Sc2RuNi [P4/mmm]; SevenNet-0 (machine-learned potential) (remark: without LO-TO splitting); ω_max(Γ): 251 1/cm
Bi3GaO [Pm-3m]; r2SCAN meta-GGA (remark: doubtful; without LO-TO splitting); ω_max(Γ): 80 1/cm
intermetallic Ag2Rh5 [I4/mmm], +3% uniaxial strain along [001], other dimensions held; PET-OMat-S (machine-learned potential) (remark: without LO-TO splitting); ω_max(Γ): 208 1/cm
As2S3 [Pmn21]; rVV10 (remark: without LO-TO splitting); ω_max(Γ): 359 1/cm
wolframite InTaO4 [P2/c]; DFT (PBEsol) (remark: without LO-TO splitting); ω_max(Γ): 801 1/cm [experimental value: highest zone-centre phonon 829 cm⁻¹ (powder, Raman scattering)]
SnB2TiS6 [R-3], +1% biaxial strain in the (0001) plane; r2SCAN meta-GGA (remark: without LO-TO splitting); ω_max(Γ): 803 1/cm
ZrSi2 [Cmcm], -3% biaxial strain in the (001) plane; r2SCAN meta-GGA (remark: without LO-TO splitting); ω_max(Γ): 460 1/cm
B2AsN [P-4m2], +0.5% biaxial strain in the (001) plane; DFT (PBEsol) (remark: without LO-TO splitting); ω_max(Γ): 833 1/cm
Fe3Ge [Fm-3m]; HSE06 hybrid DFT (remark: without LO-TO splitting); ω_max(Γ): 296 1/cm
Ga4B2As3Sb3 [P3m1], +1.5% biaxial strain in the (0001) plane, other dimensions held; N12 (remark: without LO-TO splitting); ω_max(Γ): 625 1/cm
sodium bismuth sulfide (Na3BiS4) [I-43m]; DFT (PBEsol) (remark: doubtful; without LO-TO splitting); ω_max(Γ): 321 1/cm
intermetallic Ta2W2Ag [I4/mmm], on the lattice of Ta2W2Ru; r2SCAN meta-GGA (remark: without LO-TO splitting); ω_max(Γ): 205 1/cm
Cu2ZrAs2 [P-3m1]; HSE06 hybrid DFT (remark: without LO-TO splitting); ω_max(Γ): 226 1/cm
PbLaZnNbO6 [R3]; r2SCAN meta-GGA (remark: without LO-TO splitting); ω_max(Γ): 758 1/cm
ordered Mn2In0.5Al0.5 [Cmmm]; PET-OMat-S (machine-learned potential) (remark: without LO-TO splitting); ω_max(Γ): 321 1/cm
intermetallic TaCu3 [Fm-3m]; PET-MAD-S 1.6 (machine-learned potential) (remark: without LO-TO splitting); ω_max(Γ): 225 1/cm